First-principles data

* orthorhombic MnCo(100) [Pmma, no. 51], 5.8 Å thick: r2SCAN magnetic moment 2.77 μB per atom
* monoclinic Ga2NAs [Pm, no. 6]: LDA density of states within about 0.4 eV of the Fermi level 0.099 states/eV per atom
* monoclinic Ta3In2Se6 [C2, no. 5], neutral tantalum on the selenium site, 33-atom supercell, elemental reference states: PBEsol formation energy 4.34 eV
* MoNi9Al2 [P4/mmm]: PBEsol+DMFT largest lasting moment of a d shell in the paramagnet 0.155 μB, largest instantaneous moment of a d shell 1.772 μB
* IrCo2Ni [P-6m2], (11-20) surface, 7.8 Å film: HSE03 magnetic moment 1.42 μB per atom
* SnSi4C3Ge2 [Imm2], sheet, 1 layer: rev-vdW-DF2 (remark: doubtful) work function 4.32 eV
* ordered Mg0.25Zn0.75Te, (11-20) thin film, around 11 angstroms thick, outermost tellurium swapped out for selenium: HSE06 electron affinity 2.95 eV
* Y8Ag2Ga, (100) thin film, ~8 Å thick, indexed on the ordered crystal's axes: r2SCAN density of states within about 0.2 eV of the Fermi level 1.182 states/eV per atom
* TiWGe2Si2 [F222]: HISS calculated band gap 0.00 eV
* rhombohedral Cu2Ni3Ge2(0001) [R-3m, no. 166], 12.3 Å thick: optPBE-vdW (remark: doubtful: it includes the strain energy of another functional's geometry) surface energy 1.20 J/m²
* rhombohedral Pb4SSeTe2 [R-3m, no. 166], arsenic at the selenium position, 1 of 4 replaced: r2SCAN+rVV10 (remark: doubtful) substitution energy 1.64 eV
* rhombohedral Pd3Tl2Se2 [R-3m, no. 166], neutral palladium vacancy, 28-atom simulation cell: HSE06 density of states within about 0.4 eV of the Fermi level 0.372 states/eV per atom
* lapieite (CuNiSbS3), (010) slab, 11.1 Å thick: r2SCAN surface energy 0.66 J/m²
* orthorhombic V2Ru2Ga(001) [Cmcm, no. 63], 8.3 Å thick: HISS density of states within about 0.2 eV of the Fermi level 0.381 states/eV per atom
* monoclinic Cu3InO6 [C2/m, no. 12], gold at the copper position (4-fold site), 1 of 9 replaced: HSE06 density of states within about 0.4 eV of the Fermi level 0.003 states/eV per atom, net spin moment of the cell 12 μB, largest spin moment on one atom 1.081 μB
* tetragonal FePt3 [P4/mmm, no. 123], magnesium at the platinum position (site 2 of 2), 1 of 24 replaced: r2SCAN density of states within about 0.4 eV of the Fermi level 0.670 states/eV per atom, net spin moment of the cell 0.060 μB, largest spin moment on one atom 3.623 μB
* NaAlPb2O6 [R3], neutral Al-on-Pb antisite (site 2 of 2), 40-atom cell: r2SCAN mean outward shift of the defect site's first shell of neighbours -0.208 Å, largest shift of a host atom 0.270 Å
* Y2Ni4AlSi3 [P-4m2], neutral Al-on-Y antisite, 30-atom cell: r2SCAN+SOC density of states within about 0.4 eV of the Fermi level 0.538 states/eV per atom
* tetragonal magnesium aluminum oxide [I41/amd, no. 141], phosphorus at the aluminum position, 1 of 8 replaced: r2SCAN+rVV10 calculated widest gap near the Fermi level 2.858 eV, calculated gap between filled and empty levels 2.858 eV
* Y4BSeS2 [Cmmm]: HSEsol calculated band gap 0.00 eV
* rhombohedral RhCo5Ni(11-20) [R3m, no. 160], 3.8 Å thick: PBEsol mean distance to the nearest neighbour 2.315 Å, distance between the film's outermost nuclei 2.545 Å, shortest distance between two atoms 2.217 Å
* monoclinic Rb2CaZn2Se4(010) [C2/m, no. 12], 8.2 Å thick: r2SCAN+rVV10 ionization energy 4.15 eV
* tetragonal Ti5Te4 [I4/m, no. 87], platinum at the titanium position (12-fold site), 1 of 15 replaced: r2SCAN+rVV10 density of states within about 0.4 eV of the Fermi level 0.802 states/eV per atom
* tetragonal NiTaO4(110) [I41md, no. 109], 9.3 Å thick: r2SCAN+rVV10 largest spin moment on one atom 0.957 μB
* In7PAs4Sb2 [P1], neutral As-on-Sb antisite (site 1 of 2), 28-atom cell, from the pure elements: HSE06 (remark: doubtful: it includes the strain energy of another functional's geometry) formation energy -0.32 eV
* monoclinic CsRbPdSe2 [C2/m, no. 12]: r2SCAN+SOC electron effective mass 0.80 electron masses
* Au4Ag7Sb [C2/m], (110) surface, 11.2 Å film: MS1 (remark: doubtful: it includes the strain energy of another functional's geometry) surface energy 0.93 J/m²
* rhombohedral Ba8Pd3P [R-3m, no. 166], arsenic at the phosphorus position, 1 of 4 replaced: HSE06 density of states within about 0.4 eV of the Fermi level 0.648 states/eV per atom
* delafossite silver aluminum oxide [R-3m, no. 166], lithium at the aluminum position, 1 of 16 replaced: EV93 calculated widest gap near the Fermi level 1.838 eV, calculated gap between filled and empty levels 0.000 eV; vs expt.: undoped AgAlO2 (3-layer polytype, R-3m): band gap 3.2 eV (powder, diffuse reflectance)
* tetragonal KNaMoO2F4(100) [P4/nmm, no. 129], 6.0 Å thick: HSE06 surface energy 0.15 J/m²
* orthorhombic Fe5Al6(001) [Immm, no. 71], 17.7 Å thick: optB86b-vdW work function 4.70 eV
* hexagonal BaAgBi [P-6m2, no. 187], neutral silver vacancy, 24-atom supercell, elemental reference states: PET-MAD-S 1.6 (machine-learned potential) formation energy 0.34 eV